First-principles data

1. Cs2O (space group R-3m), sheared by +1.5% between the [0001] and [1-100] axes: revPBE+D3(BJ) (remark: doubtful: it relaxed to a cell whose proportions differ from the given one's by over 8%) computed smallest direct gap 1.523 eV [experiment: unstrained Cs2O (R-3m): smallest direct gap 2.2 eV (powder, 4.2 K, optical absorption)]
2. YGaAl6N8 (space group C2/m): PBEsol formation energy from the elements -1.15 eV/atom
3. KScPb2O6 (space group Amm2), under an applied pressure of 12 GPa: r2SCAN computed smallest direct gap 1.320 eV
4. MoCrC2 (space group P6_3/mmc), (0001) plane strained biaxially by -3%: PBEsol strain component in the direction normal to (0001) 1.583 %
5. RbAu3O2 (space group P-3m1): PBE CBM effective mass 1.29 m₀
6. NiSb (space group Fm-3m): PBEsol density of states N(E) averaged over approximately E_F ± 0.2 eV 0.664 states/eV per atom, average v_F 8.443 10⁵ m/s, relative energy vs. the P63/mmc polymorph 318.9 meV/atom
7. In2PAs (space group P3m1): PBE computed smallest direct gap 0.148 eV
8. Ag2S (space group Pn-3m): r2SCAN (remark: without LO-TO splitting) top zone-centre optical mode 367 cm-1
9. Ba2ZrSnO6 (space group P4/mmm), (001) plane strained biaxially by +1%: WC CBM effective mass 0.31 m₀
10. SiSn (space group P6_3mc), under an applied pressure of 6 GPa: HSE06@PBE computed energy gap 0.96 eV
11. Hg6S5Se (space group P3m1): MACE-MPA-0 (machine-learned potential) (remark: without LO-TO splitting) top zone-centre optical mode 258 cm-1
12. SnGe (space group P6_3mc): GFN1-xTB (tight binding) volume 28.3 Å^3/atom
13. Zn2SeTe (space group R3m), +2% uniaxial strain along [0001], other dimensions held: RPBE lowest optical phonon frequency at Γ (imaginary shown as negative) 45.54 cm-1
14. RbFePBr (space group Cc): LDA (remark: doubtful: it includes the strain energy of another functional's geometry) formation energy from the elements -0.61 eV/atom
15. PtCoOSe (space group R3m): vdW-DF-C09 (remark: doubtful) density of states N(E) averaged over approximately E_F ± 0.2 eV 0.552 states/eV per atom, average v_F 2.576 10⁵ m/s
16. Ga2B3N3P2 (space group Cm): PET-MAD-S 1.6 (machine-learned potential) formation energy from the elements -0.41 eV/atom
17. Ca3Pb (space group Pm-3m), (110) plane strained biaxially by +1%: PET-OMat-S (machine-learned potential) volume 33.6 Å^3/atom
18. Cd4HgS5 (space group Imm2), +2% biaxial strain in the (001) plane: LDA volume 24.7 Å^3/atom
19. Ba2ZrNbO6 (space group Fm-3m): MACE-MPA-0 (machine-learned potential) G_VRH 75.52 GPa, Young's modulus E in the Hill approximation 194.0 GPa, elastic stiffness constant C11 277.3 GPa, elastic stiffness constant C12 86.41 GPa, elastic stiffness constant C44 64.54 GPa, Poisson's ratio ν_H in the Hill approximation 0.284
20. RuNiAl2 (space group P4/mmm), (001) plane strained biaxially by -3%: PBEsol strain component in the direction normal to (001) 2.593 %
21. InGa3AlP5 (space group R3m), (0001) plane strained biaxially by +2.25%: r2SCAN static ε_r 11.7
22. Ca2TiRuO6 (space group Pmm2): PBEsol mass density 4.705 g/cm^3, ⟨d_NN⟩ 2.013 angstrom, a-axis length 3.833 angstrom, b 7.760 angstrom, unit-cell parameter c 3.857 angstrom, average distance from the Ca site to its 12 nearest neighbors 2.736 angstrom
23. Li3Cd (space group Fm-3m): LDA volume 16.4 Å^3/atom
24. WAu (space group Pm-3m): PBE formation energy from the elements 0.84 eV/atom
25. Fe3Co3Pt2 (space group Pmmm): vdW-DF-cx density of states N(E) averaged over approximately E_F ± 0.2 eV 1.078 states/eV per atom, spin polarization near E_F -43.77 %, maximum local spin moment 2.692 Bohr magnetons
26. InP, (001) plane strained biaxially by +2%: HSE06@PBE computed energy gap 0.83 eV [experiment: unstrained InP (sphalerite, F-43m): band gap 1.35 eV (at Γ)]
27. CoAg2Cu (space group Ama2), uniaxial ε_[010] = +2%, ε_⊥ = 0: PBE computed energy gap 0.00 eV
28. SnS (space group Pnma), -2% uniaxial strain along [001]: SevenNet-l3i5 (machine-learned potential) volume 25.4 Å^3/atom [experiment: unstrained SnS (Pnma): volume 24.54 Å³/atom (diffraction)]
29. AlTaO4 (space group C2/m): HSE06@PBE computed energy gap 5.97 eV
30. Ta4InTe4Se4 (space group F-43m): PBE volume 26.8 Å^3/atom
31. AgInTe2 (space group P4/mmm): PBEsol bulk modulus 61 GPa [experiment: AgInTe2 (I-42d): bulk modulus 34.01 GPa (powder)]
32. TaMoPt2 (space group Pmm2): EAM (force field) (remark: without LO-TO splitting) top zone-centre optical mode 177 cm-1